DFT results

Within PBEsol, Pd8AuGe2 (C2/m) (-1.5% biaxial strain in the (001) plane) is found to have a volume of 14.7 Å³ per atom. triclinic C5H4N2O3Te2 (P-1) was studied in rVV10, where its calculated band gap equals 1.56 eV. hexagonal Al3CuNiPtZr3 (P-6) was studied in PBEsol, where its formation energy equals -0.73 eV per atom. cubic Al2CoV3B (Fd-3m) was studied in PBE, where its lattice constant a equals 11.12 Å. Within PBEsol, 36H-carborundum (-1.5% biaxial strain in the (0001) plane) is found to have a volume of 10.1 Å³ per atom. Experiment gives unstrained SiC (P3m1) a volume of 10.33 Å³/atom (diffraction). Within HSE12s, rhombohedral TiIn2RbCl6 (R3) is found to have a largest spin moment on one atom of 0.967 μB. Within HLE17, cubic perovskite cesium manganese trichloride (+1.5% biaxial strain in the (001) plane) is found to have a largest spin moment on one atom of 4.586 μB. Within PBEsol, LiCaLuF6 (P3) is found to have a shear modulus (Hill average) of 44.26 GPa, a Young's modulus (Hill average) of 113.8 GPa, an elastic constant C11 of 127.2 GPa, an elastic constant C12 of 57.67 GPa and an elastic constant C13 of 67.00 GPa. Within PBEsol, trigonal AlMoNbC (P-3m1) is found to have a density of states within about 0.2 eV of the Fermi level of 0.383 states/eV per atom, a shear modulus (Hill average) of 125.8 GPa, a Young's modulus (Hill average) of 311.4 GPa, an elastic constant C11 of 347.2 GPa, an elastic constant C12 of 103.6 GPa and an elastic constant C13 of 138.2 GPa. Within MS-PBEl, TiTaRe2Mo2 (Imm2) (at 20 GPa) is found to have a density of states within about 0.2 eV of the Fermi level of 1.009 states/eV per atom. Within SOGGA11, trigonal InBSb2 (P3m1) is found to have a density of states within about 0.2 eV of the Fermi level of 0.317 states/eV per atom. Within PBEsol+U, tetragonal dibarium ferrite (Ba2Fe2O5) (P4/mmm) (spins up-up-down-down) is found to have a largest spin moment on one atom of 3.695 μB. Measurements on BaFeO2.5 (monoclinic vacancy-ordered perovskite, P21/c) find an ordered moment of 4.2 μB (for Fe, 300 K, neutron powder diffraction). Within PET-OMat-S (machine-learned potential), rocksalt zirconium monosulfide is found to have a formation energy of -1.38 eV per atom. Within PBEsol, cubic AlMn4Ti (F-43m) (-3% biaxial strain in the (111) plane) is found to have a calculated band gap of 0.00 eV. Within r2SCAN, rhombohedral Ru3VNbSi2 (R3m) (+3% biaxial strain in the (0001) plane) is found to have a lattice constant a of 4.283 Å, a lattice constant c of 19.96 Å, a density of 7.903 g/cm³, a mean distance to the nearest neighbour of 2.508 Å, a shortest distance from V to its first shell of neighbours of 2.546 Å and a longest distance from V to its first shell of neighbours of 3.121 Å. Within PBEsol+DMFT, TiFeN (P4/nmm) is found to have a largest lasting moment of a d shell in the paramagnet of 1.551 μB, a largest instantaneous moment of a d shell of 2.208 μB and a mass enhancement of the quasiparticles of 4.063.